Computed values

thallium iron selenide TlFeSe2 (space group C2/m, No. 12), -1% uniaxial strain along [010] | HSE06 (remark: not the ground state; doubtful) | volume 26.1 Å³ per atom; vs observed: unstrained TlFeSe2 (C2/m): volume 25.75 Å³/atom (diffraction)
intermetallic Sr4RhAg3 (space group R-3m, No. 166) | PBEsol | volume 26.6 Å³ per atom
Mg2La2Sb2As (space group I4/mmm) | LDA | volume 27.4 Å³ per atom
CTi2 (space group P-3m1, No. 164) | AM05 | volume 12.9 Å³ per atom
intermetallic Mo4Co3Cu3 (space group P3m1, No. 156) | PBEsol | volume 12.9 Å³ per atom
Ge4Zn2O4Br3Cl (space group P1), at 4 GPa | rev-vdW-DF2 | volume 16.9 Å³ per atom
intermetallic HfFeMg4 (space group F-43m, No. 216) | mBEEF (remark: not the ground state) | volume 19.9 Å³ per atom
Pt2Ge3Se5 (space group R-3m, No. 166), at 12 GPa | MACE-MPA-0 (machine-learned potential) | volume 18.5 Å³ per atom
LiZrPdGa (space group P-43m) | r²SCAN | volume 15.8 Å³ per atom
indium manganese gallium chloride InMnGaCl6 (space group P312, No. 149) | MS2 | volume 27.6 Å³ per atom
B2 YbIn | r²SCAN | volume 26.8 Å³ per atom; vs observed: volume 27.60 Å³/atom (diffraction)
intermetallic Pt3Ir2Al (space group Cmmm, No. 65) | optB88-vdW | volume 15.1 Å³ per atom
InGe2Te3 (space group Immm, No. 71), +1.5% biaxial strain in the (001) plane | r²SCAN | volume 28.4 Å³ per atom
intermetallic CrPt9Au2 (space group P4/mmm, No. 123) | MACE-MPA-0 (machine-learned potential) | volume 15.7 Å³ per atom
layered perovskite Sr2Nb2O7 (space group Cmc21, No. 36), -2% uniaxial strain along [100] | r²SCAN | volume 13.9 Å³ per atom; vs observed: unstrained Sr2Nb2O7 (Cmc21): volume 13.58 Å³/atom (diffraction)
intermetallic Mo2RhCo (space group P4/mmm, No. 123) | PBEsol | volume 13.4 Å³ per atom
FeB-type ZrGe, at 8 GPa | SCAN | volume 17.7 Å³ per atom
Ba2SO (space group Pmma) | MACE-MPA-0 (machine-learned potential) | volume 27.0 Å³ per atom
Pb8S3Se4Te (space group P4/mmm) | PET-OMat-S (machine-learned potential) | volume 29.7 Å³ per atom
intermetallic CoPd3Ni4 (space group I4/mmm, No. 139) | PET-OMat-S (machine-learned potential) | volume 12.6 Å³ per atom
BaSrSTe (space group R3m) | PET-MAD-S 1.6+D3(BJ) (machine-learned potential) | volume 34.4 Å³ per atom
intermetallic Zr4Ir2Co (space group R-3m, No. 166) | PBEsol | volume 18.7 Å³ per atom
titanium aluminum oxide TiAlO3 (space group R3m, No. 160) | rSCAN | volume 10.2 Å³ per atom
mercury zinc antimonide Hg2ZnSb2 (space group P3m1, No. 156), -0.5% biaxial strain in the (0001) plane | TM | volume 24.8 Å³ per atom